Calculated properties

formula & symmetry & system & expt. & functional & remark & calculated bandgap energy [eV] \\
\hline
Te2As2Se & R-3m & - & Te2As2Se (amorphous): optical gap = 1.2 eV (absorption gap extrapolated to 0 K) & HSE06+D3 & - & 0.80 \\
ordered ZnSe₀.₂₅Te₀.₇₅ & P4/mmm, #123 & - & - & hybrid DFT (HSE06) & - & 0.00 \\
Cu₂BaGeS₄ & P3₁21, #152 & - & band gap = 2.49 eV (UV-vis diffuse reflectance) & optB88-vdW & - & 1.26 \\
Ca2HfZrSbP3 & Pm & at 4 GPa & - & DFT-LDA & - & 0.00 \\
Bi₂CdSr₂ & Cmc2₁, #36 & - & - & GW (G₀W₀@r2SCAN) & - & 0.50 \\
Zr2SSeTe2 & P3m1 & -0.8% uniaxial strain along [11-20] & - & TM & - & 0.00 \\
CdGaAsS & R3m & -2% biaxial strain in the (0001) plane & - & DFT (r2SCAN) & - & 1.03 \\
MgNbI4 & R-3m & - & - & HSE06+D3(BJ) & doubtful: a missing or small moment may come from starting with too little spin, or none & 0.00 \\
PbSiO₄ & P4̄2₁m, #113 & - & - & GW (G₀W₀@HSE06) & - & 1.78 \\
NaF₃ & R3̄m, #166 & - & - & hybrid DFT (HSE06) & - & 4.53 \\
As₃PSe₆ & Pm, #6 & constrained to the As₃PTe₆ lattice & - & HSE06+D3(BJ) & - & 0.51 \\
Sn₂ZnCdO₆ & R3, #146 & - & - & BEEF-vdW & - & 1.14 \\